First-principles data

formula  symmetry  case  method  remark  result  observed
Ti3Pd5  P4/mmm  +2.4% axial strain along [100] at fixed cross-section  WC  -  electronic density of states near the Fermi level (within about 0.2 eV) 0.703 states/eV per atom  -
MnCo3  P4/mmm  -  r2SCAN meta-GGA  -  electronic density of states near the Fermi level (within about 0.2 eV) 0.823 states/eV per atom; spin polarization P close to the Fermi level -49.54 %; largest single-site spin moment (m_max) 3.382 Bohr magnetons  Co0.75Mn0.25 (alloy, Fm-3m): ordered moment = 0.6 μB (for Co, average moment)
BAlSb2  Cm  -  r2SCAN meta-GGA  -  electronic density of states near the Fermi level (within about 0.2 eV) 0.325 states/eV per atom; mean magnitude of the group velocity on the Fermi surface 8.053 10⁵ m/s  -
VCl3  -  isolated sheet  DFT-LDA  -  electronic density of states near the Fermi level (within about 0.2 eV) 1.053 states/eV per atom; spin polarization P close to the Fermi level 100 %; largest single-site spin moment (m_max) 1.763 Bohr magnetons  -
TiCo4Ge3  I4/mmm  biaxially strained by -2.4% in the (001) plane  DFT (PBEsol)  -  electronic density of states near the Fermi level (within about 0.2 eV) 0.695 states/eV per atom; spin polarization P close to the Fermi level -20.30 %; largest single-site spin moment (m_max) 0.512 Bohr magnetons; strain energy -1.354 meV per atom; mean biaxial stress (tension positive) 0.737 GPa  -
MgLiP  P4/nmm  -  DFT-LDA  -  electronic density of states near the Fermi level (within about 0.2 eV) 0.078 states/eV per atom  -
Ca2Au4GaGe3  P-4m2  under 4 GPa pressure  SCAN  doubtful: the average over energy may be far from the value at the Fermi level itself, and can even change the other way  electronic density of states near the Fermi level (within about 0.2 eV) 0.364 states/eV per atom  -
Fe4IrCoSi2  P-4m2  -  DFT (PBEsol)  -  electronic density of states near the Fermi level (within about 0.2 eV) 0.465 states/eV per atom; spin polarization P close to the Fermi level 4.47 %; largest single-site spin moment (m_max) 2.650 Bohr magnetons; element-resolved orbital moment for the most magnetic element 0.037 Bohr magnetons  -
Zr3W2  I4/mmm  -1.6% uniaxial strain along [001]  HSE03  -  electronic density of states near the Fermi level (within about 0.2 eV) 1.089 states/eV per atom; strain energy 1.676 meV per atom; uniaxial stress (tension positive) -1.335 GPa  -
FeCoCd  P3m1  -  DFT (PBEsol)  -  electronic density of states near the Fermi level (within about 0.2 eV) 1.101 states/eV per atom; spin polarization P close to the Fermi level -64.82 %; largest single-site spin moment (m_max) 2.655 Bohr magnetons  -
Ba3ScPt4  P4/mmm  -  vdW-DF-cx+U  -  electronic density of states near the Fermi level (within about 0.2 eV) 0.294 states/eV per atom  -
Hf4NbN4  I4/m  -  r²SCAN-L  -  electronic density of states near the Fermi level (within about 0.2 eV) 0.322 states/eV per atom  -
U2Fe2Sn  P4/mbm  -  DFT (PBEsol)  -  electronic density of states near the Fermi level (within about 0.2 eV) 0.866 states/eV per atom  -
CoAgInBi  Pmn21  uniaxial strain ∥ [100]: -2.25%  TM  -  electronic density of states near the Fermi level (within about 0.2 eV) 0.615 states/eV per atom  -
SrIrNi  Imma  -  PBEsol+SOC  -  electronic density of states near the Fermi level (within about 0.2 eV) 0.757 states/eV per atom  -
Cu7Pb  I4/mmm  -  r2SCAN meta-GGA  -  electronic density of states near the Fermi level (within about 0.2 eV) 0.302 states/eV per atom; shear modulus (VRH average) 27.92 GPa; E_VRH 78.01 GPa; second-order elastic constant C11 175.1 GPa; second-order elastic constant C12 83.06 GPa; second-order elastic constant C13 121.8 GPa  -
WCoRu3  Cm  +1% uniaxial strain along [001], other dimensions held  r2SCAN meta-GGA  -  electronic density of states near the Fermi level (within about 0.2 eV) 0.951 states/eV per atom; strain energy 1.885 meV per atom; uniaxial stress (tension positive) 4.728 GPa  -
Sc5NiAg4  P4/mmm  -  SCAN  -  electronic density of states near the Fermi level (within about 0.2 eV) 0.704 states/eV per atom  -
SrCa3Ge6  Pm  -  r2SCAN meta-GGA  -  electronic density of states near the Fermi level (within about 0.2 eV) 0.186 states/eV per atom  -
TaCo2Al3  P4/mmm  -  SCAN  -  electronic density of states near the Fermi level (within about 0.2 eV) 0.450 states/eV per atom  -
La4Ga2O  I4/mmm  -  DFT (PBEsol)  -  electronic density of states near the Fermi level (within about 0.2 eV) 0.899 states/eV per atom; shear modulus (VRH average) 19.77 GPa; E_VRH 53.54 GPa; second-order elastic constant C11 123.1 GPa; second-order elastic constant C12 33.83 GPa; second-order elastic constant C13 42.79 GPa  -
CaInZnSi2  I-4m2  -  HSE06 hybrid DFT  -  electronic density of states near the Fermi level (within about 0.2 eV) 0.284 states/eV per atom  -
Mg3RuPd2InPb2  Amm2  -  rev-vdW-DF2  -  electronic density of states near the Fermi level (within about 0.2 eV) 0.463 states/eV per atom  -
L12 FePd3  Pm-3m  uniaxial strain ∥ [110]: -2.4%  DFT-LDA  -  electronic density of states near the Fermi level (within about 0.2 eV) 1.035 states/eV per atom; mean magnitude of the group velocity on the Fermi surface 2.558 10⁵ m/s; spin polarization P close to the Fermi level -55.10 %; largest single-site spin moment (m_max) 3.203 Bohr magnetons; strain energy 6.848 meV per atom; uniaxial stress (tension positive) -6.838 GPa  unstrained FePd3 (Pm-3m): ordered moment = 2.86 μB (for Fe, ordered alloy, neutron diffraction)